Ca2PtP (Amm2) by HSE06 (remark: without LO-TO splitting) → highest optical phonon frequency at Γ 323 cm-1
ordered Hg0.6Zn0.4S (Imm2) by Stillinger-Weber (force field) (remark: without LO-TO splitting) → highest optical phonon frequency at Γ 437 cm-1
ordered In0.4Ga0.4Al0.2P (R3m) by PET-MAD-S 1.6 (machine-learned potential) → lowest optical phonon frequency at Γ (imaginary shown as negative) 42.69 cm-1
Ga2PSb (Cm) by PET-OMAD-S (machine-learned potential) → atomic volume 23.9 Å^3/atom
BeHgZn2S4 (R3m), under uniaxial strain of +0.75% in the [1-100] direction by PBEsol → theoretical lowest direct band-gap energy E_dir 0.986 eV
ZrTi5N6 (P4/mmm) by vdW-DF-cx → average DOS within approximately ±0.4 eV of the Fermi level 0.412 states/eV per atom
BaCdOSe (P63mc) by LDA → lowest optical phonon frequency at Γ (imaginary shown as negative) 44.52 cm-1, orientationally averaged electronic relative permittivity εr,∞ 5.773, directionally averaged long-wavelength refractive index 2.403, optical anisotropy Δn (ne − no) -0.287
TiPt5P (P4/mmm) by PBEsol → average DOS within approximately ±0.2 eV of the Fermi level 0.610 states/eV per atom, GH 74.53 GPa, VRH Young's modulus 203.3 GPa, C11 329.2 GPa, C12 234.2 GPa, C13 189.2 GPa
Mo2RuCu (P4mm) by PBEsol → C13 200.1 GPa, C33 421.6 GPa, C44 47.53 GPa, direction-averaged Drude plasma frequency 4.046 eV, in-plane Drude plasma frequency 4.013 eV, Drude plasma frequency for light polarized along c 4.112 eV
strontium zinc oxide (P3121) by PBEsol → theoretical lowest direct band-gap energy E_dir 2.274 eV; vs observed: SrZnO2 (Pnma): band gap = 3.95 eV (nanostructure, optical absorption edge)
Al3P2Sb (I-4m2) by r2SCAN → lowest optical phonon frequency at Γ (imaginary shown as negative) 90.62 cm-1, average lattice thermal conductivity at 300 K 35.05 W/mK, κL (⊥ c, 300 K) 41.09 W/mK, average lattice thermal conductivity of the isotopically pure crystal at 300 K 35.61 W/mK
MgCu2SiSe4 (Pmn21), +2.25% [010]/[100] shear strain by r2SCAN → lowest optical phonon frequency at Γ (imaginary shown as negative) 45.31 cm-1, orientationally averaged electronic relative permittivity εr,∞ 7.047, directionally averaged long-wavelength refractive index 2.655
Li5AuO4 (C2/m) by HSE06 → theoretical lowest direct band-gap energy E_dir 3.763 eV
RhGe2 (I4/mcm) by LDA → ΔHf -0.37 eV per atom
SnGeSiO6 (P312), (0001)-plane biaxial strain: -1.5% by PBEsol (remark: without LO-TO splitting) → highest optical phonon frequency at Γ 772 cm-1
Ti2ZnGe (P4/mmm) by r2SCAN+rVV10 → average DOS within approximately ±0.2 eV of the Fermi level 0.608 states/eV per atom, average vF 4.248 10⁵ m/s
tetragonal zircon BiVO4 (I41/amd), +0.8% biaxial strain in the (001) plane by r2SCAN → εs 66.8; vs observed: unstrained BiVO4 (monoclinic scheelite): static permittivity = 68 (ceramic, at microwave frequency)
Al6ZrSn (Amm2) by PBEsol (remark: without LO-TO splitting) → highest optical phonon frequency at Γ 308 cm-1
cobalt digermanide (Pnnm), in the IrGe2 lattice by HSE06 → average DOS within approximately ±0.2 eV of the Fermi level 0.195 states/eV per atom, maximum site-projected spin moment 1.175 μB
Rh3CuAl4 (P4/mmm) by LAK (remark: doubtful: it includes the strain energy of another functional's geometry) → ΔHf -0.89 eV per atom
magnesium sulphide (P42/mnm), at a pressure of 2 GPa by r2SCAN → highest zone-center phonon frequency of the computed cell 391.4 cm-1
Ag2ZnSiS3Se (Cm), on the lattice of Ag2CdSiS3Se by LAK → theoretical lowest direct band-gap energy E_dir 1.414 eV
HgP2 (P63/mmc) by HISS+SOC (remark: doubtful: it relaxed to a cell whose proportions differ from the given one's by over 8%) → lowest optical phonon frequency at Γ (imaginary shown as negative) 10.75 cm-1
ordered HgGa0.5Al0.5 (C2/m) by HSE06 → atomic volume 20.8 Å^3/atom
LaNiPdAs2 (I-4m2), +1.5% biaxial strain in the (110) plane by MACE-MPA-0 (machine-learned potential) (remark: without LO-TO splitting) → highest optical phonon frequency at Γ 207 cm-1
AcHgO6I (P312), (0001)-plane biaxial strain: +3% by PBEsol (remark: without LO-TO splitting) → highest optical phonon frequency at Γ 666 cm-1
Cd2Fe3Si (R-3m), (0001)-plane biaxial strain: +2.4% by vdW-DF-cx → atomic volume 14.3 Å^3/atom
HfNbO4 (I-4m2) by WC → theoretical Eg 0.00 eV
ZrV2O4 (Imma) by PBEsol → longitudinal wave speed cL in a polycrystal 7.197 km/s, polycrystalline transverse sound velocity 3.297 km/s, ΘD (elastic) 512.9 K
Mg2CaI6 (C2/m) by LDA → atomic volume 34.1 Å^3/atom
ErCu4Zn (F-43m), in the ScCu4Zn lattice by HSE06 → theoretical Eg 0.00 eV
AgAsN2 (I-42d) by LDA → electron effective mass m* 0.18 m_e